First-principles data

N₂O₂WY₂ (P6̄m2) (at p = 2.5 GPa) was studied in GGA-PBE, where its calculated bandgap energy equals 0.0 eV.
delta-Al₃Pd₂ (P3̄m1) was studied in r²SCAN, where its mean atomic volume equals 16 Å^3/atom.
Within SevenNet-l3i5+D3(BJ) (machine-learned potential), InN₅Sc₄ (I4/mmm) is found to have a ΔH_f of -1.7 eV per atom.
Within SevenNet-0 (machine-learned potential), Ge₄N₄OS (Cm) (+2% axial strain in the [010] direction) is found to have an energy difference ΔE with respect to the unstrained lattice of 2.291 meV per atom and an applied uniaxial stress (σ > 0 for tension) of 2.469 GPa.
tetragonal germania was studied in GGA-PBE (remark: doubtful), where its static dielectric constant κ equals 16. In experiments on it, the static permittivity is 14.5 (single crystal, in the basal plane, infrared reflectance).
Within MACE-MPA-0 (machine-learned potential), Cu₂GaO₄Sc (P3̄m1) is found to have a ΔH_f of -2.0 eV per atom.
GeSi3O8 (C2) (+2% biaxial strain in the (001) plane) was studied in HSE06@PBE, where its calculated direct band gap equals 6.497 eV.
Within GGA-PBEsol, FeNiRu₂ (C2/m) is found to have a min. Fe–1NN distance of 2.543 angstrom and a maximum distance from Fe to its first-shell neighbors of 2.605 angstrom.
BN (P-6m2) (+2% biaxial strain in the (0001) plane, other dimensions held) was studied in LDA, where its energy difference ΔE with respect to the unstrained lattice equals 23.10 meV per atom and its mean biaxial stress (tension positive) equals 20.29 GPa.
Within GGA-PBE, Al₂Cu (C2/m) ((001) in-plane biaxial strain of +1%) is found to have a DOS near E_F (about ±0.2 eV) of 0.286 states/eV per atom.
Ru₃Sb₄V₂ (P6₃/mmc) was studied in GGA-PBE, where its mean atomic volume equals 19 Å^3/atom.
Within PET-MAD-S 1.6 (machine-learned potential), Al₂InN₄Sc (P2/m) is found to have a shear modulus (VRH average) of 155.3 GPa and a Hill-averaged Young's modulus of 379.2 GPa.
Within GGA-PBEsol, BiNaY (I4/mmm) is found to have a DOS near E_F (about ±0.2 eV) of 0.458 states/eV per atom.
Within GGA-PBEsol, buetschliite (C₂CaK₂O₆) is found to have a mean atomic volume of 14 Å^3/atom. In experiments on it, the volume is 13.83 Å³/atom (diffraction).
Within GGA-PBEsol, triniobium aluminide (Pm3̄n) (constrained to the Nb₃Pb lattice) (remark: doubtful: the average over energy may be far from the value at the Fermi level itself, and can even change the other way) is found to have a DOS near E_F (about ±0.2 eV) of 1.734 states/eV per atom.
AgCl₆Cs₂La (Fm3̄m) was studied in PET-OMAD-S (machine-learned potential), where its mean atomic volume equals 32 Å^3/atom.